Simulation summary

When HT-LCO is calculated with DFT (LDA) (remark: doubtful: it includes the strain energy of another functional's geometry), the formation energy is -1.76 eV atom⁻¹. Experiment gives it a formation enthalpy of -679.6 kJ/mol (powder, 300 K).

When IrPd₄RuSi₃ [Amm2] is calculated with DFT-PBEsol, the ΘD (elastic) is 334.6 K.